| Crystal | Space group | System | observed | Theory | Remark | Result |
|---|---|---|---|---|---|---|
| TaNbVN3 | P3m1 | - | - | LDA | - | D(E) averaged from about 0.2 eV below to about 0.2 eV above E_F 0.131 states/eV per atom |
| Zn₂SSe | R3m, No. 160 | at p = 3 GPa | - | PBE+D3 | - | harmonic mean of the directional hole effective masses 0.300 mₑ |
| 2H-SiC | P63mc | +2.25% shear strain between [0001] and [1-100] | unstrained SiC (cubic, F-43m): smallest direct gap 6.0 eV (300 K) | GW (G0W0@PBE) | - | theoretical lowest direct band-gap energy E_dir 4.993 eV |
| Ba₄As₃ | I-43d, No. 220 | uniaxial strain ε = -4.5% along [001] | - | PBE+D4 | - | D(E) averaged from about 0.4 eV below to about 0.4 eV above E_F 0.641 states/eV per atom; strain energy E_s 13.92 meV/atom; applied uniaxial stress (σ > 0 for tension) -2.869 GPa |
| ZnHgSe₂ | P3m1, No. 156 | - | - | PBE+D3 | without LO-TO splitting | top zone-centre optical mode 228 cm^-1 |
| AlY₃N₄ | Cm, No. 8 | - | - | r²SCAN | doubtful | harmonic mean of the directional hole effective masses 1.216 mₑ |
| GaSbSeTe₂ | R3m, No. 160 | - | - | LDA | without LO-TO splitting | top zone-centre optical mode 188 cm^-1 |
| YScSi2O7 | C2 | - | - | GGA-PBEsol | - | cell length a 6.689 Å; unit-cell parameter b 8.673 Å; c lattice constant 4.695 Å; ρ_calc 3.759 g/cm3; ⟨d_NN⟩ 1.731 Å; lattice parameter β (conventional cell) 101.6 ° |
| Zr2TeS2Se | - | sheet | - | GGA-PBEsol | - | ⟨d_NN⟩ 2.612 Å; vertical height h between the lowest and highest atoms 3.474 Å; cell length a 3.713 Å; unit-cell parameter b 6.444 Å; mean bond length between the Zr site and its 6 nearest neighbours 2.665 Å |
| CoRu₂MnGe₂ | P3m1, No. 156 | - | - | LAK | - | magnetic moment 0.8 μB per atom |
| Sn5Bi | R-3m | - | - | GGA-PBE | - | ρ_calc 6.978 g/cm3; ⟨d_NN⟩ 3.151 Å; cell length a 4.499 Å; c lattice constant 32.69 Å; mean first-shell distance ⟨R⟩ for the Sn site 3.402 Å |
| PdS₂ (palladium disulfide) | P6₃/mmc, No. 194 | - | PdS2 (Pbca): band gap 0.7 eV | PBE+D3(BJ) | - | theoretical bandgap energy 0.0 eV |
| FeVCl₆ | - | 2D sheet | - | r2SCAN+rVV10 | - | magnetic moment 0.4 μB per atom |
| HfZr₃O₈ | P-4m2, No. 115 | - | - | GW (G0W0@PBE) | - | theoretical bandgap energy 5.7 eV |
| AgCrSe2 | R3m | - | ordered moment 2.7 μB (for Cr, neutron diffraction) | PBE+rVV10L+U | - | maximum site-projected spin moment 3.233 μB |
| GaInSSe | P3m1, No. 156 | +3% isotropic strain within the (0001) plane | - | PBE+D3(BJ) | - | strain energy E_s 12.39 meV/atom; mean in-plane normal stress in the tension-positive convention 2.557 GPa |
| hcp Rh | P63/mmc | - | Rh (Fm-3m): volume 13.75 Å³/atom (diffraction) | PET-OMat-S (machine-learned potential) | - | cell volume per atom 14 Å³/atom |
| Mo₂WTa | Fm-3m, No. 225 | - | - | rSCAN | - | cell volume per atom 16 Å³/atom |
| RbSO₂F (rubidium fluorosulfite) | P2₁/m, No. 11 | - | - | LDA | doubtful: the result may have an error that comes from the set-up or the analysis | electron band mass 1.66 mₑ |
| NiPt₂Fe | Pmmm, No. 47 | uniaxial strain ε = -2.4% along [001] | - | GGA-PBE | - | magnetic moment 1.0 μB per atom |
| Bi₂Ag₃AsSe₆ | P-3m1, No. 164 | - | - | r²SCAN | doubtful | D(E) averaged from about 0.4 eV below to about 0.4 eV above E_F 0.061 states/eV per atom |
| MoWO₆ | P4mm, No. 99 | - | - | GGA-PBE | - | cell volume per atom 14 Å³/atom |
| alpha-NaS | P-62m | +2% biaxial strain in the (0001) plane, other dimensions held | - | GLLB-SC | - | electron band mass 0.42 mₑ |
| AlNi₂Sb | P4mm, No. 99 | - | - | MACE-MPA-0 (machine-learned potential) | - | bulk modulus B_0 95 GPa |
| Au₂Na₄CS | Amm2, No. 38 | - | - | GGA-PBEsol | doubtful | D(E) averaged from about 0.2 eV below to about 0.2 eV above E_F 0.043 states/eV per atom |
| GaInBi₂O₆ | P-6m2, No. 187 | at p = 1.5 GPa | - | HSE06@PBE | - | theoretical lowest direct band-gap energy E_dir 3.143 eV |
| Fe₁₀V₂Ho | Immm, No. 71 | - | - | GGA-PBE | - | cell volume per atom 13 Å³/atom |
| Li4AgInGe2 | R-3m | - | - | TPSS | - | D(E) averaged from about 0.2 eV below to about 0.2 eV above E_F 0.315 states/eV per atom |
| pyrochlore lutetium titanate | - | -3% isotropic strain within the (001) plane | - | GGA-PBEsol | - | theoretical lowest direct band-gap energy E_dir 2.264 eV |
| Al₂LuYO₆ | P-3m1, No. 164 | -0.8% isotropic strain within the (10-10) plane | - | GGA-PBE | - | electron band mass 0.38 mₑ |
| ZrVS₂Se₂ | P-3m1, No. 164 | -1.5% isotropic strain within the (0001) plane | - | PBE+D3(BJ) | - | D(E) averaged from about 0.2 eV below to about 0.2 eV above E_F 0.411 states/eV per atom; spin polarization around the Fermi energy 54.39 %; maximum site-projected spin moment 1.142 μB; strain energy E_s 3.905 meV/atom; mean in-plane normal stress in the tension-positive convention -1.931 GPa |
| NbTaO₅ | Pm, No. 6 | - | - | GGA-PBEsol | - | cell length a 3.832 Å; unit-cell parameter b 3.847 Å; c lattice constant 6.762 Å; ρ_calc 6.129 g/cm3; ⟨d_NN⟩ 1.919 Å; lattice parameter β (conventional cell) 105.9 ° |